formula  symmetry  system  theory  remark  result  experiment
orthorhombic Sr4Fe4O11  Cmmm, No. 65  (111)-oriented surface  r²SCAN  may be polar  specific surface energy 1.11 J m-2  -
orthorhombic Ni2AlGe3  C222_1, No. 20  -  GGA-PBEsol  -  shear modulus 79 GPa; modulus of elasticity 197 GPa  -
orthorhombic SrAg2SnSe4  I222, No. 23  (010)-oriented surface  r2SCAN+rVV10  -  specific surface energy 0.34 J m-2  -
TiSn4O10  P-1  -  evGW0 from r2SCAN  -  smallest direct gap from eigenvalue self-consistent GW0 4.27 eV  -
orthorhombic TlCuZrS3  Cmcm, No. 63  (010)-oriented surface  r²SCAN  -  E_vac − E_VBM 4.00 eV  -
orthorhombic SrZn2O3  Immm, No. 71  -  r2SCAN0  -  formation enthalpy -2.10 eV per atom  -
rhombohedral KPd2Se3  R-3m, No. 166  -  r²SCAN  -  magnetic moment 0.00 μB per atom  -
orthorhombic lithium digermanate  Ccc2, No. 37  (010)-oriented surface  r²SCAN  -  specific surface energy 0.45 J m-2  -
triclinic CaHf15O31  P1, No. 1  -  r²SCAN  -  optical permittivity ε_opt 4.42; lowest zone-center optical phonon frequency 82 cm-1; frequency of the highest optical mode at the Γ point (LO–TO splitting included) 808 cm-1; mean wavenumber of the polar vibrational modes 261 cm-1  -
rhombohedral ZnNiF6  R-3, No. 148  -  r²SCAN  -  average volume per atom 11.1 Å3/atom  -
cubic PtGeTe  P2_13, No. 198  -  r²SCAN  -  a-axis lattice thermal conductivity at 300 K (r2SCAN, phonon BTE) 14.55 W/(m·K); lattice thermal cond. κ_latt ∥ b (T = 300 K, r2SCAN, Boltzmann eq.) 14.55 W/(m·K); lattice contribution to the c-axis thermal conductivity at 300 K from Boltzmann transport theory at the r2SCAN level 14.55 W/(m·K); r2SCAN BTE mean free path Λ50 at 50% thermal conductivity accumulation at 300 K 100.5 nm; r2SCAN-BTE orientationally averaged lattice thermal conductivity at 300 K in the isotopically pure limit 14.93 W/(m·K); four-phonon scattering rate of heat-carrying phonons normalized to their total rate at 300 K (Boltzmann equation, r2SCAN functional) 2.7 %  -
tetragonal Sr3Nb2O7  P4_2/mnm, No. 136  -  r2SCAN, harmonic  -  r2SCAN-calculated lowest optical vibrational frequency at Γ (minus sign for imaginary modes) 46 cm-1; r2SCAN wavenumber of the highest optical mode at Γ excluding the non-analytical term 739 cm-1; lowest wavenumber of the cell-doubling phonons calculated with r2SCAN (negative if imaginary) 26 cm-1; largest-magnitude imaginary frequency in the r2SCAN phonon spectrum (shown as negative, 0 if none) 0 cm-1; highest phonon frequency calculated with r2SCAN 739 cm-1; avg. phonon freq. (DFT, r2SCAN) 296 cm-1  -
cubic Sr5Ir6O18  Im-3, No. 204  -  r²SCAN  -  imaginary part of the interband dielectric function averaged over 800–2500 nm 10.6; volume-normalized absorption cross-section of a small spherical particle in water, averaged over λ = 700–1350 nm 16.7 μm² per μm³; volume-normalized absorption cross-section of a small spherical particle in water, averaged over λ = 400–700 nm 7.7 μm² per μm³  -
monoclinic YRe2SiC  C2/m, No. 12  -  r²SCAN  -  bulk modulus B0 215 GPa  -
trigonal CaZn4Se5  P3m1, No. 156  (11-20)-oriented surface  r²SCAN  -  E_vac − E_VBM 5.12 eV  -
orthorhombic SnGeO4  Cmmm, No. 65  -  r2SCAN+rVV10  -  formation enthalpy -1.88 eV per atom  -
tetragonal TiZnAl2  P4/mmm, No. 123  (111)-oriented surface  r2SCAN+rVV10  -  workfunction 4.62 eV  -
tetragonal BeHgGe2As4  I-4, No. 82  -  r²SCAN  -  shear modulus 42 GPa; modulus of elasticity 105 GPa  -
monoclinic Cu2Al6O5(BO3)4  Cm, No. 8  -  r2SCAN+U  -  shear modulus 81 GPa; modulus of elasticity 203 GPa  -
tetragonal Ba4Hf3O10  I4/mmm, No. 139  -  r²SCAN  -  ion-clamped dielectric constant (r²SCAN) 4.21  -
tetragonal Zr3Tc2In  P4/mmm, No. 123  -  r²SCAN  -  line resistivity at 8 nm linewidth and 300 K (square cross-section, r2SCAN with any spin-orbit coupling correction) 33.3 uOhm cm; Drude relaxation time at 300 K (r2SCAN, with any spin-orbit correction) 12.5 fs; r2SCAN Ziman electron-phonon resistivity at 77 K, SOC-corrected where applicable 3.26 uOhm cm; Drude plasma frequency from r2SCAN, SOC-corrected where applicable 4.17 eV; temperature coefficient of the phonon-limited resistivity at 300 K (r2SCAN, with any spin-orbit correction) 0.365 % per K; ρ_max/ρ_min over crystal directions 2.80  -
trigonal potassium tellurate(IV)  P-3, No. 147  -  HSE06, of the electrons alone, at long wavelengths  -  double refraction 0.052; real part of the refractive index 1.602  -
monoclinic lead fluoride sulfate  C2/c, No. 15  -  r2SCAN+rVV10  -  average volume per atom 14.2 Å3/atom  volume 14.53 Å³/atom (diffraction)
HgSbP  R3m  -  r²SCAN  -  polarization contrast in reflectance at 633 nm 2 points  -
C16 copper dialuminide  -  -  r²SCAN  -  crystal density 4.52 g/cm3; energy above the lowest-energy combination of other phases 52 meV atom⁻¹; E_coh per atom 3.85 eV per atom; density of states at the Fermi energy 0.32 per eV per atom  density 4.357 g/cm³ (C16)
SrFeSbO5  Pbam  -  derived from displacements and Berry phases for the dielectric response (r2SCAN)  -  lowest polar phonon frequency 88 cm-1  -
tetragonal silicon(IV) sulfide  -  -  r²SCAN  -  a-axis lattice thermal conductivity at 300 K (r2SCAN, phonon BTE) 13.50 W/(m·K); lattice thermal cond. κ_latt ∥ b (T = 300 K, r2SCAN, Boltzmann eq.) 13.50 W/(m·K); lattice contribution to the c-axis thermal conductivity at 300 K from Boltzmann transport theory at the r2SCAN level 16.54 W/(m·K); r2SCAN BTE mean free path Λ50 at 50% thermal conductivity accumulation at 300 K 45.6 nm; r2SCAN-BTE orientationally averaged lattice thermal conductivity at 300 K in the isotopically pure limit 14.79 W/(m·K); four-phonon scattering rate of heat-carrying phonons normalized to their total rate at 300 K (Boltzmann equation, r2SCAN functional) 9.9 %  -
monoclinic Li2ZnSiS4  Pc, No. 7  -  r²SCAN  -  a-axis lattice thermal conductivity at 300 K (r2SCAN, phonon BTE) 8.08 W/(m·K); lattice thermal cond. κ_latt ∥ b (T = 300 K, r2SCAN, Boltzmann eq.) 7.30 W/(m·K); lattice contribution to the c-axis thermal conductivity at 300 K from Boltzmann transport theory at the r2SCAN level 7.32 W/(m·K); r2SCAN BTE mean free path Λ50 at 50% thermal conductivity accumulation at 300 K 128.6 nm; r2SCAN-BTE orientationally averaged lattice thermal conductivity at 300 K in the isotopically pure limit 7.51 W/(m·K); four-phonon scattering rate of heat-carrying phonons normalized to their total rate at 300 K (Boltzmann equation, r2SCAN functional) 8.8 %  -
Zr2PtSi2  Immm  -  r²SCAN  -  shear modulus 104 GPa; modulus of elasticity 260 GPa  -
orthorhombic Ba2PdO3  Immm, No. 71  -  rev-vdW-DF2  -  crystal density 6.82 g/cm3; energy above the lowest-energy combination of other phases -53 meV atom⁻¹; density of states at the Fermi energy 0.12 per eV per atom  -
tetragonal Rh4In3Ga  P4/mmm, No. 123  -  r2SCAN+rVV10  -  bulk modulus B0 187 GPa  -
orthorhombic AgInTeSe  I2_12_12_1, No. 24  -  strained cells' stresses (r2SCAN+rVV10)  -  P-wave modulus (AMSET input) 65 GPa  -